First-principles data

Compound; Space group; Case; Functional; Remark; Result; measured
monoclinic ZrO2; P21/c; Cd on Zr's site; r²SCAN with HSE06 band edges + a polaron self-interaction correction; a charge may not be stable; "ZPL position for electron capture by a center of charge -1 4.02 eV; relaxation energy for electron capture in charge state -1 1.01 eV; ⟨ħω⟩ (e⁻ capture, initial q = -1) 53 meV; Huang–Rhys factor (lower bound) for electron capture in the -1 charge state 18.9; classical barrier for electron capture by multiphonon emission at a center of charge -1 2.26 eV; photoluminescence linewidth at room temperature for recombination of a conduction-band electron with the defect in charge state -1 0.62 eV"; -
C + Na system (two neutral atoms in free space); -; lowest electronic state found, relative to the separated-atom limit; scalar-relativistic r²SCAN; not checked against measurements; "E_int at R = 1.3 Å 6.446 eV; E_int at R = 1.4 Å 4.193 eV; E_int at R = 1.5 Å 2.117 eV; E_int at R = 1.6 Å 0.584 eV; E_int at R = 1.8 Å -1.227 eV; E_int at R = 2 Å -1.985 eV"; -
a-InGaZnO (In:Ga:Zn = 3:2:1); -; "Ga atom (neighbours O at 1.80, 1.80 and 1.87 Å; nearest metal In at 2.99 Å; 2.08 Å from the defect) at an O vacancy (charge +1; the missing O was bonded to 1 In and 2 Ga; nearest metals Ga at 1.8 Å, Ga at 2.1 Å, In at 2.6 Å, Ga at 3.3 Å and Zn at 3.6 Å)"; LAK on r²SCAN geometries; "a learned potential made the glass; it may ionize in a larger cell; this form is never the stable one in HSE06"; "l = 0 component of the spin population in the atom's PAW augmentation sphere 0.017 electrons; p-orbital spin population in the atom's PAW sphere 0.021 electrons; l = 2 spin population in the atom's PAW augmentation sphere 0.009 electrons"; -
tetragonal PbTiO3(001) film (space group P4mm) between two short-circuited SrO-terminated SrRuO3(001) electrodes; -; 13 cation planes thick, ending in TiO2, cubic perovskite SrRuO3 strained to fit the film, abrupt single-domain model, polarity named as it started, at the interface that the polarization points away from; r²SCAN+rVV10; "not checked against measurements; the film lost most of its polarization as it relaxed"; "interface distance d from the film's terminal cations to the electrode's first atomic layer 1.96 Å; intralayer buckling of the electrode's 1st layer 0.07 Å; total Bader charge in the interface-side half of the electrode slab 1.52 e/nm²; average net Bader charge of the outermost O in the film -1.29 e; maximum protrusion of film oxygen beyond the film's outermost cations 0.08 Å"; -
L12 TaIr3; Pm-3m; -; PBEsol; -; length of lattice vector a 3.8834 Å; a = 3.889 Å (diffraction)
a-InGaZnO (In:Ga:Zn = 1:3:2); -; "Zn atom (bonded to 4 O; 3.35 Å from the defect) at an O vacancy (charge +2; the missing O was bonded to 3 Ga; nearest metals Ga at 1.7 Å, Ga at 1.9 Å, Zn at 3.1 Å, Zn at 3.3 Å and Ga at 3.4 Å)"; LAK on r²SCAN geometries; "such values missed their lab check; a learned potential made the glass; includes a lasting rearrangement of the glass"; electric quadrupole interaction constant C_Q(⁶⁷Zn) 21.6 MHz; -
Co(CO)3 + H2 → CoH2(CO)3 (gas phase, oxidative addition); -; -; transition-state theory with Eckart tunneling on PW6B95-D3(BJ)//ωB97X-D3(BJ); "the same calculation in ωB97M-V missed its lab check on rates; a lower saddle may exist; may be far slower at low pressure"; "log10(k_∞/cm³ molecule⁻¹ s⁻¹) at 100 °C -18.4; log10(k_∞/cm³ molecule⁻¹ s⁻¹) at 200 °C -17.0; log10(k_∞/cm³ molecule⁻¹ s⁻¹) at 300 °C -16.0; log10(k_∞/cm³ molecule⁻¹ s⁻¹) at 400 °C -15.3"; -
conversion of HF + Zr(OH)3(OZrF(OH)2) to ZrF2(OH)2 + Zr(OH)4 in water; -; solutes in molecular (undissociated) form, 1 M in pure water, implicit solvation only; LC-ωPBE-D3(BJ)/SMD//B3LYP-D4; "checked against only a few measurements; the continuum hydrates HF too weakly"; Δ_rG(25 °C) -50.5 kJ mol⁻¹; -
borophosphosilicate glass with three B and two P to 14 Si (modelled as Si28B6P4O75); -; reaction Si-O + H2O → Si-OH + H-O of one molecule with one Si-O bond, at one 1.62 Å bond picked for a low transition state, with the attacked Si bonded to 4 O, and the leaving O to 2 Si at an angle of 144° to the bond, in the product; r²SCAN+rVV10; the glass is a bond-switching model; "q_Bader(attacked Si) 3.25 e; Bader charge on the leaving O atom -1.49 e; Bader charge on the O atom of the molecule -1.47 e; Bader charge on the transferred H atom 0.70 e"; -
adsorbed C atom on the Ta(110) surface; -; C coverage 1.6 atoms/nm², lowest-energy site; RPBE on rescaled rev-vdW-DF2 geometries; the same calculation in rev-vdW-DF2 missed its lab check on pure metals; ΔE_ads(C) vs. CH4(g) − 2 H2(g) (< 0 exothermic) 0.30 eV; -
gaseous Ru(chd)(CO)3; -; 10 Pa in 100 Pa of N2, chd: 1,3-cyclohexadiene; unimolecular rate theory on CCSD(T)//PBE0-D3(BJ); "the same calculation in ωB97M-V missed its lab check on main-group rates; faster routes may be missing"; "log k upper limit (base 10, k in s⁻¹) for total one-step unimolecular decomposition at 100 °C -4.2; log k upper limit (base 10, k in s⁻¹) for total one-step unimolecular decomposition at 200 °C 0.6; log k upper limit (base 10, k in s⁻¹) for total one-step unimolecular decomposition at 300 °C 3.7; log k upper limit (base 10, k in s⁻¹) for total one-step unimolecular decomposition at 400 °C 5.6; lower bound on the temperature at which the total one-step unimolecular decomposition rate reaches 0.01 s⁻¹ 140 °C"; -
SiOCH, modeled as methylated amorphous SiO2 with 2.8 Si-CH3 and 1.4 OH per nm²; -; "reaction O-H* + MoCl5 → O-MoCl4* + HCl at a full inhibitor layer of bis(dimethylamino)dimethylsilane (bound by SiMe2(NMe2)2 + H* → SiC4H12N* + C2H7N; 0.7 per nm²), in-plane cell area 1.45 nm²"; rev-vdW-DF2//r²SCAN+rVV10; "not checked against measurements; its electronic state is in doubt; one patch of a glass that a learned potential made; the adsorbed precursor is ionized, so this holds only at about one per cell; the slab may have a lower form"; surface reaction barrier starting from the adsorbed state 2.29 eV; -
beta-silicon nitride; -; (C_N–Mg_Si) defect complex, charge -1, on the N site with 3 Si at 1.73 Å, atom: Si with 3 N at 1.73 to 1.76 Å and 1 C at 1.82 Å, 1.8 Å from the defect; PBEsol ΔSCF on r²SCAN geometries; "such values missed their lab check; the frozen core may make Si's shifts 10 to 20% too large"; Si 2p core-electron binding energy shift (ΔCEBE) relative to the pristine lattice -0.87 eV; -
amorphous Al2O3 surface with F at an areal density of 7.2 atoms/nm²; -; "C atom (bonded to 3 H and C; one of 2 alike) of intact adsorbed iPrOH, at a coverage of 0.90/nm²"; PBEsol ΔSCF on r²SCAN+rVV10 geometries; "its lab check passed, but had no case like this; one small patch, and a learned potential made the glass; the surface is metastable, as it has a lower form"; C 1s XPS binding energy referred to the vacuum level of the surface before adsorption and calibrated to a single measured peak 291.46 eV; -
RhAl (rhodium aluminide); Pm-3m, cubic; free-standing (110) nanofilm (thickness 0.63 nm), 3 atomic layers thick, top surface covered by an ordered fluorine overlayer at 8 atoms nm⁻², T = 300 K, current ∥ [001]; RPBE on rescaled r²SCAN geometries; not checked against measurements; "width-normalized ballistic conductance 5.13 G₀/nm; specific ballistic conductance G_b/A 0.621 ×10¹⁵ S/m²; ballistic conductance per unit area relative to bulk 1.30; conductivity ratio σ/σ_bulk assuming equal, constant relaxation times 0.993; ballistic conductance normalized to the clean-film value in the same crystallographic direction 0.782"; -
gaseous MoO(Me-amd)2; -; name: bis(N,N'-dimethylacetamidinato)oxomolybdenum; ωB97M-V//ωB97X-D3(BJ); the ion is at best metastable; excess-electron orbital RMS radius (optimised anion) 2.3 Å; -